Simulation summary

r2SCANh gives monoclinic LiInW2O8 (space group P2/c) (no spin) a mean atomic volume of 11.3 Å^3/atom. When LiInW2O8 (C2/c) is measured, the volume is 11.47 Å³/atom (293 K, diffraction).
DFT (r2SCAN) predicts that orthorhombic Ti6CuAgN2 (space group Pmmn) has a mean atomic volume of 13.7 Å^3/atom.
r2SCANh gives monoclinic Mg4ZnO5 (space group C2/m) a calculated electronic band gap of 5.35 eV.
r2SCAN+rVV10 predicts that BiAu3I4Br2 (space group P-1) has a formation enthalpy of -0.27 eV/atom.
DD-r2SCANH with spin-orbit coupling gives cubic Rb2CuRhCl6 (space group Fm-3m) a calculated electronic band gap of 1.33 eV.
r2SCAN+rVV10 predicts that orthorhombic LaBiO2Te (space group Cmcm) has a mean atomic volume of 21.0 Å^3/atom.
vdW-DF-cx gives Tl2PbSb2O5 (space group Cm) (no spin) a calculated electronic band gap of 1.16 eV.
DFT (PBE) gives rhombohedral MgTiB2H2 (space group R3m) a formation enthalpy of -0.42 eV/atom.
GW (G0W0 from r2SCAN) predicts that orthorhombic Tl2Au4Se3 (space group Pmmn) (start: r²SCAN) has a calculated electronic band gap of 1.67 eV.
r2SCAN+U gives trigonal NiTiF6 (space group P-31c) a calculated smallest direct gap of 4.20 eV.
DFT (r2SCAN) gives orthorhombic Yb2NiGa (space group Amm2) a mean atomic volume of 22.0 Å^3/atom.
r2SCAN+U predicts that orthorhombic Na2MnO4 (space group Fddd) has a mean atomic volume of 13.5 Å^3/atom.
r2SCAN+rVV10 predicts that Na4SnSe4 (space group P-421c) has a shear modulus of 9.8 GPa and an E of 26 GPa.
DFT (r2SCAN) predicts that tetragonal LuRh2In2 (space group I4/mmm) has a magnetic moment per atom of 0.00 μ_B/atom.
DFT (r2SCAN) gives tetragonal CsEuTa2O7 (space group P4/mmm) a magnetic moment per atom of 0.55 μ_B/atom.
DFT (PBEsol) predicts that trigonal HfNbGaC (space group P3m1) has a calculated electronic band gap of 0.00 eV.
DFT (PBE) gives CaSnGeF6 (space group Pmn21) a mean atomic volume of 21.6 Å^3/atom.
DFT (PBE) gives YPt2In (space group P63/mmc) a formation enthalpy of -0.96 eV/atom.
PBE force theorem predicts that Heusler Co2TiSi (transition: Curie) has a Curie-Weiss temperature ΘCW from force-theorem exchange parameters of 570 K, a spin-wave bandwidth (magnetic force theorem) of 657 meV and a magnon stiffness calculated with the force theorem of 392 meV Å².
HSE06+D3 gives rhombohedral Cs2LaBiTe4 (space group R-3m) a formation enthalpy of -1.20 eV/atom.
r2SCAN+rVV10 gives hexagonal KZnAs (space group P-6m2) a D_calc of 3.84 g cm⁻³ and an atomization energy per atom of 2.47 eV/atom.
DFT (r2SCAN) predicts that TiTaAlC (space group P-3m1) has a mean atomic volume of 14.1 Å^3/atom.
r2SCAN+rVV10 predicts that monoclinic NaSiO2(OH) (space group P21) has a polar well depth of 43.5 meV per atom and an energy barrier for polarization reversal of 73.0 meV per atom.
r2SCAN+U predicts that orthorhombic Co4Mn11O24 (space group Pmn21) has a mean atomic volume of 10.3 Å^3/atom.